Calculated properties

compound; symmetry; case; functional; remark; result; experiment
ordered Sn₀.₂₅Ge₀.₅Si₀.₂₅O₂; C2/m, monoclinic; ε_[001] = -0.5%, uniaxial; DFT-PBEsol; -; "longest O bond length in the first coordination shell 2.037 angstrom; ⟨ε_⊥⟩ 0.175 %"; -
Ga₅AlP₄As₂; P3m1, trigonal; ε_[11-20] = -0.8%, uniaxial; DFT-PBE; -; theoretical direct band gap 0.779 eV; -
indium telluride InTe; -; isolated sheet; LAK; -; theoretical direct band gap 1.955 eV; -
hafnium niobium nitride Hf₂NbN₃; P-3m1, trigonal; ε_[0001] = +4.5%, uniaxial; PET-OMAD-S (machine-learned potential); -; V/N 11.2 Å³/atom; -
ordered PbS₀.₅Se₀.₅; R-3m, rhombohedral; +1.5% (0001) biaxial strain; DFT-PBE; -; V/N 29.0 Å³/atom; -
ordered Zn₀.₅Cd₀.₅Ge₀.₅Si₀.₅O₃; R3, rhombohedral; ε_[0001] = +1%, uniaxial; PET-OMat-S (machine-learned potential); -; V/N 10.8 Å³/atom; -
lithium iron oxide Li₂FeO₃; Cmc2₁, orthorhombic; -2% (100) biaxial strain; DFT-PBEsol; doubtful: the gap is so narrow that the bands may be crossed or inverted; theoretical bandgap energy 0.05 eV; -
VGeSi; I4mm, tetragonal; -; SevenNet-0 (machine-learned potential); -; frequency of the lowest Γ-point optical mode (negative values denote imaginary frequencies) 111.4 cm^-1; -
27R-SiC; R3m, rhombohedral; -; DFT-PBEsol; -; V/N 10.3 Å³/atom; volume 10.34 Å³/atom (27-layer polytype, diffraction)
Ba₃SiSe; P3m1, trigonal; -; vdW-DF-cx; -; V/N 37.8 Å³/atom; -
YCuOS; Pmm2, orthorhombic; +1.6% (001) biaxial strain; DFT-PBEsol; -; V/N 16.8 Å³/atom; -
Ga₄Al₂SbPAs₄; C2, monoclinic; -2% (001) biaxial strain; GFN1-xTB (tight binding); -; "E_strained − E_unstrained 5.222 meV/atom; direction-averaged in-plane stress σ_ip (positive for tension) -1.821 GPa"; -
tantalum niobium molybdenum phosphide TaNbMoP₃; R3, rhombohedral; -; DFT-PBEsol; -; frequency of the lowest Γ-point optical mode (negative values denote imaginary frequencies) 169.0 cm^-1; -
Cs₂Sc₂SO₃; R-3m, rhombohedral; -; SevenNet-0 (machine-learned potential); -; B_0 47 GPa; -
MnS2; Pnnm; +1.5% uniaxial strain along [100]; DFT-PBEsol; -; "longest S bond length in the first coordination shell 2.348 angstrom; ⟨ε_⊥⟩ -0.380 %"; -
ZrGeO4; I41/a; -; DFT-r2SCAN; -; B_0 228 GPa; bulk modulus 238 GPa